Computed values

CO2 (Pbcn) (pressure: 2 GPa) was studied in optB86b-vdW, where its computed bandgap energy equals 6.69 eV.
Within HSE06+D3(BJ), C10H4Bi2S2 (P21/c) (remark: doubtful: the cell isn't fully relaxed) is found to have a computed bandgap energy of 0.39 eV.
Within r²SCAN0, AlSBr (C2/m) is found to have a computed bandgap energy of 5.48 eV.
Within DFT-LDA, FeNi (Pm-3m) is found to have a computed bandgap energy of 0.00 eV.
calcium magnesium oxide (CaMgO4) (P21/c) was studied in DFT-LDA, where its computed bandgap energy equals 3.50 eV.
Within hybrid DFT (HSE06), Mn2Ga5 (P4/mbm) (-4.5% biaxial strain in the (001) plane) is found to have a computed bandgap energy of 0.00 eV.
Within r²SCAN+rVV10+SOC, Y2RuZnC (P4/mmm) (-1% biaxial strain in the (100) plane) is found to have a computed bandgap energy of 0.00 eV.
Within hybrid DFT (HSE06), zirconium tungsten titanium carbide (Zr2WTi2C5) (R3m) (25% unlike-species pairs, R3m ordering) is found to have a computed bandgap energy of 0.00 eV.
Within DFT (r2SCAN), Ag2SnSbSe4 (P2/m) ((001) in-plane biaxial strain of -1.2%) is found to have a computed bandgap energy of 0.00 eV.
Within DFT-LDA, Ba2SrWS6 (C2/m) is found to have a computed bandgap energy of 0.30 eV.
TaNbPt intermetallic (P4/nmm) was studied in MS-B86bl, where its computed bandgap energy equals 0.00 eV.
C6F8O4 (P-1) was studied in MN12-SX, where its computed bandgap energy equals 4.43 eV.
Within DFT (PBEsol), gurimite (Ba3V2O8) (+1% strain along the [1-100] axis, no transverse cell relaxation) is found to have a computed bandgap energy of 3.71 eV. Experiment gives unstrained Ba3V2O8 (R-3m) a band gap of 3.57 eV (powder, UV-vis diffuse reflectance).
titanium zirconium molybdenum selenide (Ti2ZrMoSe8) (P2/m) was studied in HSEsol, where its computed bandgap energy equals 0.00 eV.
Within sX-LDA, M'-YTaO4 (P2/c) (+1.2% shear strain between [100] and [010]) is found to have a computed bandgap energy of 5.36 eV. When YTaO4 (P2/c) is measured, the optical gap is 5.1 eV (at an unstated temperature, from absorption and luminescence, on a powder).
Rb2K2AuBr2Cl (P2/m) was studied in PBEsol+SOC, where its computed bandgap energy equals 3.07 eV.